With r2SCAN+D3(BJ), we obtain for a sheet of WSeTe (P-3m1) (2 layers) (remark: doubtful) an electron affinity χ of 4.7 eV.

Calculations on a 2D sheet of BiSbSeTe₂ (P2₁/m, no. 11) (1 ML) with hybrid DFT (HSE06) yield an electron affinity χ of 4.2 eV.

Calculations on the (001) facet of Ir₂SbAsS₂ (P2₁, no. 4) (11.8 Å thick film) with DFT (PBEsol) yield an electron affinity χ of 4.6 eV.

With HSE06@PBE, we obtain for the (010) surface of MgZnO2 (Pmc21) (16.8 Å film) an electron affinity χ of 3.0 eV.

With HSE06@PBE, we obtain for the (110) surface of pyrite-type ZnSe2 (Pa-3) (4.4 Å film) an electron affinity χ of 3.9 eV.

In the lab, Zn0.8Mg0.2O (P63mc) shows an electron affinity of 3.7 eV (film, UPS and UV-vis Tauc gap). With DFT (PBEsol), we obtain for the (110) facet of MgZn₄O₅ (I4/mmm, no. 139) (4.3 Å thick film) an electron affinity χ of 3.9 eV.

Calculations on the (010) surface of In2AlP2As (Cm) (10.3 Å film) with DFT (LDA) yield an electron affinity χ of 4.4 eV.

With DFT (r2SCAN), we obtain for a sheet of WMoSe2STe (remark: doubtful) an electron affinity χ of 4.2 eV.

With HSE06@PBE, we obtain for a 2D sheet of WMoTe₂Se₂ an electron affinity χ of 3.2 eV.

Calculations on a 2D sheet of tetradymite-type Bi₂Te₂Se (R3̄m, no. 166) (3-layer) with HSEsol yield an electron affinity χ of 4.7 eV.

With PBEsol0, we obtain for the (112̄0) facet of SiGe (P6̄m2, no. 187) (H-terminated 5.9 Å slab) an electron affinity χ of 2.5 eV.

Calculations on the (100) facet of KLaTi₂O₆ (I4̄2m, no. 121) (10.9 Å thick film) with DFT (PBEsol) yield an electron affinity χ of 3.8 eV.

Calculations on the (112̄0) facet of O3-LiMoO₂ (5.5 Å thick film) with DFT (PBEsol) yield an electron affinity χ of 3.0 eV.

With DFT (PBE), we obtain for the (0001) facet of hexagonal germania (7.7 Å thick film) an electron affinity χ of 5.6 eV.

With HSE06@PBE, we obtain for the (010) facet of hafnium silicate (Cmmm, no. 65) (13.1 Å thick film) an electron affinity χ of 4.9 eV.

Calculations on the (001) facet of rock-salt sodium fluoride (Fm3̄m, no. 225) (11.4 Å thick film) with DFT (PBE) yield an electron affinity χ of 1.0 eV.

Calculations on the (100) facet of MgTe₃ (P4̄2₁m, no. 113) (11.7 Å thick film) with RPBE (remark: doubtful: the cells may differ in a second way, such as a distortion that only some of them made, so their differences needn't come from the stated change) yield an electron affinity χ of 4.1 eV.

Calculations on a 2D sheet of WMoS₂Se₂ (Cm, no. 8) (3-layer) with DFT (LDA) yield an electron affinity χ of 4.3 eV.

With DFT (r2SCAN), we obtain for the (0001) surface of α-quartz BeF2 (P3121) (10.6 Å film) an electron affinity χ of 2.2 eV.

Calculations on the (001) facet of germanium (H-terminated 4.3 Å slab) with revPBE+D3(BJ) yield an electron affinity χ of 3.0 eV.

Calculations on the (112̄0) facet of Cd₂SSe (P3m1, no. 156) (10.5 Å thick film) with DFT (PBE) yield an electron affinity χ of 4.3 eV.

In the lab, SiO2 (amorphous) shows an electron affinity of 0.9 eV (298 K). Calculations on the (001) facet of α-cristobalite silica (P4₁2₁2, no. 92) (6.9 Å thick film) with DFT (PBE) yield an electron affinity χ of 4.1 eV.

Measurements on MoTe2 (P63/mmc) find an electron affinity of 4.14 eV (film, 5.6 nm, UPS valence edge combined with the Tauc gap). Calculations on a 2D sheet of 2H-molybdenum ditelluride (P6₃/mmc, no. 194) (2-layer) with DFT (LDA) yield an electron affinity χ of 4.1 eV.

Calculations on the (010) facet of Ga₂InP₂As (Imm2, no. 44) (18.0 Å thick film) with DFT (r2SCAN) yield an electron affinity χ of 4.4 eV.